Within DFT-r2SCAN, Ti6O (P-31m, no. 162) is found to have an atomic volume of 15.2 A^3/atom. As measured, it has a volume of 15.43 Å³/atom (diffraction). Mg4TeSe3 (Pm-3m, no. 221) ((111) in-plane biaxial strain of +2%) was studied in DFT-PBEsol, where its atomic volume equals 22.3 A^3/atom. Within DFT-PBEsol, Pd9AlIn2 (Immm, no. 71) is found to have an atomic volume of 15.2 A^3/atom. Within DFT-r2SCAN, InTiAl2Sb4 (I-4, no. 82) is found to have an atomic volume of 31.5 A^3/atom. Within DFT-PBEsol, antifluorite potassium sulfide is found to have an atomic volume of 32.6 A^3/atom. In experiments on K2S (Fm-3m), the volume is 33.65 Å³/atom (diffraction). Within DFT-r2SCAN, Ba2Sr2Ti2Se7S (P1) is found to have an atomic volume of 30.3 A^3/atom. titanium aluminide (Cm, no. 8) was studied in DFT-r2SCAN, where its atomic volume equals 16.2 A^3/atom. Within r²SCAN+D3(BJ)-ATM+SOC, kesterite Cu2ZnGeTe4 ((001) in-plane biaxial strain of -1%) is found to have an atomic volume of 26.6 A^3/atom. Si3C (P3m1, no. 156) was studied in CHGNet 0.3.0 (machine-learned potential), where its atomic volume equals 14.1 A^3/atom. Within MS0, Ba3SeTe2 (P-3m1, no. 164) is found to have an atomic volume of 41.7 A^3/atom. Within DFT-r2SCAN, NbVMo2 (Fm-3m) is found to have an atomic volume of 15.5 A^3/atom. Ca4AuGa (P4/mmm, no. 123) was studied in WC, where its atomic volume equals 28.7 A^3/atom. Al2In2PAsSb2 (Cm, no. 8) (-1.5% [100] uniaxial strain) was studied in DFT-r2SCAN, where its atomic volume equals 27.8 A^3/atom. Co2NiGe2 (R3m, no. 160) was studied in PET-OMat-S (machine-learned potential), where its atomic volume equals 12.2 A^3/atom. MgLaCuAu (R3m) was studied in DFT-r2SCAN, where its atomic volume equals 22.3 A^3/atom. BeGePAs (I212121) was studied in PET-OMat-S (machine-learned potential), where its atomic volume equals 19.0 A^3/atom.